Simulation summary

## ordered AgTe0.5S1.5 (No. 9), Se_S center (site 3 of 3), x_Se = 16.7%
DFT (LDA) results
calculated widest DOS gap near the Fermi level EF: 1.227 eV
calculated HOMO-LUMO gap: 1.227 eV

## W3RuIr2(101) (No. 123), 10.7 Å thin film
HISS results
remark: doubtful: it includes the strain energy of another functional's geometry
γ_surf: 3.82 J/m²

## barium polonide (BaPo) (No. 225)
DFT-HSE06 results
CBM effective mass: 0.35 m_e

## SrGe2As2 (R-3m), sheet, 2 layers
rev-vdW-DF2 results
cleaving energy: 0.76 J/m²

## PtNi2Si3 (R3m), Sn substituting for Si (site 1 of 3), 1 in 12
v2-sregTM results
D(E) averaged from about 0.4 eV below to about 0.4 eV above EF: 0.403 states/eV per atom

## Cd4MnS4Se(100) (No. 82), 4.6 Å thin film
HISS results
E_vac − E_CBM: 4.39 eV

## Ag4Al (No. 87)
DFT-r2SCAN results
a-axis lattice constant: 6.412 angstrom
lattice parameter c: 4.084 angstrom
crystallographic density Dx: 9.068 g/cc
nearest-neighbor distance averaged over all atoms: 2.833 angstrom
shortest interatomic distance: 2.830 angstrom

## TlAlPo2(101) (No. 140), 10.7 Å thin film
DFT-r2SCAN results
ionization potential: 4.98 eV

## Ca6Sn2O(111) (No. 225), 5.6 Å thin film
DFT-r2SCAN results
work function φ: 3.25 eV

## Mg4Cu5Zn (P4/mmm), neutral Mg-on-Zn antisite, 40-atom cell
DFT (LDA) results
D(E) averaged from about 0.4 eV below to about 0.4 eV above EF: 0.272 states/eV per atom

## germanium monosulfide (GeS) (No. 186), sheet, 3 layers thick
v2-sregTM results
remark: doubtful
E_vac − E_CBM: 5.93 eV
experiment: GeS (Pnma): electron affinity 4.11 eV (photoemission ionisation energy minus band gap)

## MgAuSb(110) (No. 216), 11.4 Å thin film
DFT-HSE06 results
remark: doubtful: it includes the strain energy of another functional's geometry
γ_surf: 0.67 J/m²

## lanthanum lutetium oxide (LaLuO3) (No. 156)
HSE06@PBE results
calculated band gap Eg: 5.97 eV
experiment: LaLuO3 (perovskite, Pnma): optical gap 5.6 eV

## ScNiAl2(001) (No. 63), 16.6 Å thin film
DFT (LDA) results
remark: doubtful: it includes the strain energy of another functional's geometry
γ_surf: 2.18 J/m²

## NbW3Mo6(100) (No. 11), 14.9 Å thin film
DFT-PBEsol results
D(E) averaged from about 0.2 eV below to about 0.2 eV above EF: 0.734 states/eV per atom

## TaW2Mo(110) (No. 99), 4.5 Å thin film
HSE12s results
work function φ: 4.58 eV

## CuAg2TaSSe3 (No. 8)
DFT-PBEsol results
CBM effective mass: 0.65 m_e

## Cs3H2Br (P-3m1), neutral H interstitial, 24-atom cell
BLYP results
total spin magnetic moment of the cell: 1 μB
highest spin magnetic moment among all atomic sites: 0.015 μB

## Sn6GeSi5 (No. 6), Sb_Sn center (site 3 of 6), 1/12 substitution
DFT-r2SCAN results
a-axis lattice constant: 7.380 angstrom
unit cell dimension b: 4.273 angstrom
lattice parameter c: 10.44 angstrom
average distance from the dopant site to its 4 nearest neighbors: 2.822 angstrom
ΔV/V (per-atom volumes): 0.269 %

## Ba2PbSrO4 (No. 65)
DFT-HSE06 results
CBM effective mass: 0.56 m_e

## NiAu4Zn3 (P4/mmm), (110) surface, 4.4 Å film
DFT-r2SCAN results
γ_surf: 0.91 J/m²

## GaAl6BN8 (No. 216), V_N^0 center (next to 3 Al and 1 Ga), 32 atoms per supercell
DFT-r2SCAN results
average outward displacement of the defect's nearest neighbors: -0.067 angstrom
largest host-atom relaxation distance: 0.163 angstrom

## V4GaSi (No. 123)
DFT-r2SCAN results
a-axis lattice constant: 3.127 angstrom
lattice parameter c: 8.154 angstrom
crystallographic density Dx: 6.281 g/cc
nearest-neighbor distance averaged over all atoms: 2.568 angstrom
mean separation ⟨d⟩ between silicon and its 14 closest neighbors: 2.744 angstrom

## aluminum diboride (AlB2) (No. 191), (11-20) face, 9.0 Å thin film
DFT-r2SCAN results
γ_surf: 2.17 J/m²